DFT-LDA predicts that a sheet of Bi2S3 (+2% biaxial strain in its plane) has a computed E_gap of 1.22 eV.
PW91 predicts that WMoCuAl5 (P4/mmm) (strained +2.25% in shear between [110] and [001]) has a N(E) within ~0.2 eV of EF of 0.117 states/eV per atom.
In the lab, Sb (R-3m) shows a volume of 29.96 Å³/atom (4 K, diffraction). PET-OMat-S (machine-learned potential) predicts that rhombohedral Sb has a V/N of 32.0 Å³/atom.
GFN1-xTB (tight binding) gives SnSi4 (Cm) (+2.4% biaxial strain in the (001) plane) a V/N of 24.5 Å³/atom.
DFT-LDA predicts that HfNbO4 (Pc) has a N(E) within ~0.4 eV of EF of 0.405 states/eV per atom.
revPBE gives Li4AsH (I41/a) (-0.75% uniaxial strain parallel to [001]) a V/N of 15.7 Å³/atom.
PBE+U predicts that EuCrSi3 (P63mc) has a formation energy of -0.32 eV atom⁻¹.
DFT-LDA gives CsSb2Se6 (Fd-3m) (on the lattice of CsW2Se6) a N(E) within ~0.4 eV of EF of 0.514 states/eV per atom.
DFT (PBE) gives In4GaSbAs4 (I4mm) a V/N of 24.7 Å³/atom.
DFT (PBE) predicts that KLiBi2O6 (R32) (fixed KLiNb2O6 cell) has a computed E_gap of 0.58 eV.
PET-OMat-S (machine-learned potential) gives ordered Sn1.5Ge0.5C (P63mc) a formation energy of 0.72 eV atom⁻¹.
DFT (PBE) gives ordered Ga0.8Al0.2N (I-4m2) a V/N of 11.5 Å³/atom.
As measured, GeO2 (P42/mnm) has a = 4.395, c = 2.852 Å (argutite (tetragonal)) and a density of 6.239 g/cm³ (α, tetragonal, 293 K). DFT (PBE) predicts that rutile GeO2 (P42/mnm) has a cell length a of 4.467 Å, a c of 2.894 Å, a volumetric mass density of 6.017 g/cm3 and an average nearest-neighbour interatomic distance of 1.892 Å.
DFT (PBEsol) predicts that K5AgS3 (P-62m) (remark: doubtful) has a hole eff. mass (directional harmonic avg.) of 4.007 mₑ.
DFT-LDA predicts that GaAlNP (P3m1) (+2% uniaxial strain parallel to [0001]) has a strain energy of 4.190 meV/atom and a uniaxial normal stress (compression negative) of 4.623 GPa.
TPSS gives In3Li5O4 (C2/m) a N(E) within ~0.4 eV of EF of 0.185 states/eV per atom.